CsRbC2N2 (space group #7), 2 + 2 superlattice; r2SCAN; formation energy -0.4 eV per atom
CaLaGa4 (space group #216); rev-vdW-DF2 (remark: doubtful: it includes the strain energy of another functional's geometry); formation energy -0.5 eV per atom
VZnAlGa (space group #119), 1 + 1 superlattice; vdW-DF (remark: doubtful: it includes the strain energy of another functional's geometry); formation energy 0.0 eV per atom
Nb5Mn (space group Cmmm); LDA (remark: doubtful: it includes the strain energy of another functional's geometry); formation energy 0.0 eV per atom
Sc3InSe6 (space group R3); HSE06; formation energy -1.6 eV per atom
Pb2Cd2S3Se (space group #160); PBEsol; formation energy -0.5 eV per atom
W2CoNi (space group I4/mmm); SevenNet-l3i5 (machine-learned potential); formation energy 0.1 eV per atom
Zr4RhCu (space group #65); AM05 (remark: doubtful: it includes the strain energy of another functional's geometry); formation energy -0.3 eV per atom
Fe2CoAl2Ga2 (space group #69), 1 + 1 superlattice; r2SCAN; formation energy -0.1 eV per atom
cobalt digermanide (space group #140); HSE06 (remark: doubtful: it includes the strain energy of another functional's geometry); formation energy 0.1 eV per atom
LiNaNb2Se6 (space group #38); r2SCAN; formation energy -0.8 eV per atom
LiCu2Pd2In (space group #115), 2 + 2 superlattice; PBEsol; formation energy -0.2 eV per atom
Ta2Nb2FePt (space group #67), 1 + 1 superlattice; SevenNet-0 (machine-learned potential); formation energy -0.3 eV per atom
Mg3ZnS2Te2 (space group #25); PBEsol; formation energy -0.9 eV per atom
RbScSeS (space group Pm), 3 + 3 superlattice; PBEsol; formation energy -1.7 eV per atom
AuCu2 (space group Cmcm); HSE06 (remark: doubtful: it includes the strain energy of another functional's geometry); formation energy -0.1 eV per atom
MnOF2 (space group #123); r2SCAN+rVV10 (remark: doubtful: it includes the strain energy of another functional's geometry); formation energy -2.2 eV per atom
Ti2In (space group #63); HSE06 (remark: doubtful: it includes the strain energy of another functional's geometry); formation energy -0.2 eV per atom
CsGdSeS (space group P2/m), 1 + 1 superlattice; MACE-MPA-0+D3(BJ) (machine-learned potential); formation energy -1.9 eV per atom
MnSeS (space group P3m1), 3 + 3 superlattice; mBEEF (remark: doubtful: it includes the strain energy of another functional's geometry); formation energy -0.6 eV per atom
Cd2C3 (space group #12); PET-OMat-S (machine-learned potential) (remark: doubtful); formation energy 0.8 eV per atom
HfFe4Zn (space group #216); SevenNet-l3i5 (machine-learned potential); formation energy -0.2 eV per atom
B2 ruthenium monoaluminide (space group #221); LDA (remark: doubtful: it includes the strain energy of another functional's geometry); formation energy -0.6 eV per atom; vs observed: formation enthalpy = -124 kJ/mol, or -0.643 eV per atom (give or take 0.017, by direct synthesis calorimetry)
TiNiPt2AlGa (space group Pmm2), 1 + 1 superlattice; SOGGA (remark: doubtful: it includes the strain energy of another functional's geometry); formation energy -0.7 eV per atom
BaSrMg2P2H2 (space group #156), 1 + 1 superlattice; LDA (remark: doubtful: it includes the strain energy of another functional's geometry); formation energy -0.9 eV per atom
Sc3Zr (space group #11); PBEsol; formation energy 0.0 eV per atom
nickel monoboride (space group #63); HSE06; formation energy -0.2 eV per atom; vs observed: formation enthalpy = -46 kJ/mol (quoted from thermochemical reference data)
Ag2AlGaS4 (space group P3m1), 1 + 1 superlattice; r2SCAN; formation energy -0.7 eV per atom
La2TaNbO8 (space group Cm), 1 + 1 superlattice; r2SCAN; formation energy -3.5 eV per atom
Ir3Rh3Sn2 (space group #166), 2 + 2 superlattice; PET-OMAD-S (machine-learned potential); formation energy -0.1 eV per atom
Hf2As (space group I4/mmm); PBEsol; formation energy -0.8 eV per atom
BaPtInGe2 (space group #107); r2SCAN; formation energy -0.7 eV per atom